DFT results

According to rVV10, ZrPtS4 [P2/m] (+1% uniaxial strain along [001], other dimensions held) (remark: doubtful) has a hole mass (harmonic mean over directions) of 0.648 m_e.
According to HSE, orthorhombic Mo3Co3Ru2 [No. 25] (remark: doubtful) has a density of states within about 0.2 eV of the Fermi level of 0.462 states/eV per atom.
At the MACE-MPA-0 (machine-learned potential) level, rhombohedral Ag2FeSe2O6 [No. 166] (remark: not the ground state; without LO-TO splitting) shows a top optical phonon of 744 cm-1.
At the r²SCAN level, orthorhombic Cs2CdClI3 [No. 71] shows a mean electron mass of 0.46 m_e.
Experimentally, unstrained TaCo3 (Pm-3m) has a volume of 12.36 Å³/atom (diffraction). At the r²SCAN level, gamma′-TaCo3 (+1.5% uniaxial strain along [111]) shows a volume of 11.8 Å³/atom.
At the MACE-MPA-0 (machine-learned potential) level, WIr2Co [Cmcm] shows a shear modulus (Hill average) of 189.6 GPa, a Young's modulus (Hill average) of 484.9 GPa, a Poisson's ratio (Hill average) of 0.279, a longitudinal speed of sound in a polycrystal of 5.716 km/s, a transverse speed of sound in a polycrystal of 3.164 km/s and an elastic Debye temperature of 438.1 K.
At the MACE-MPA-0 (machine-learned potential) level, trigonal Fe9Al2In [No. 164] shows an elastic constant C44 of 37.73 GPa, a Poisson's ratio (Hill average) of 0.368, a longitudinal speed of sound in a polycrystal of 5.144 km/s, a transverse speed of sound in a polycrystal of 2.350 km/s and an elastic Debye temperature of 338.6 K.
At the r²SCAN level, hexagonal LuFeSi [No. 189] shows a density of states within about 0.2 eV of the Fermi level of 0.417 states/eV per atom, a spin polarisation near the Fermi level of -13.13 % and a largest spin moment on one atom of 2.967 μB.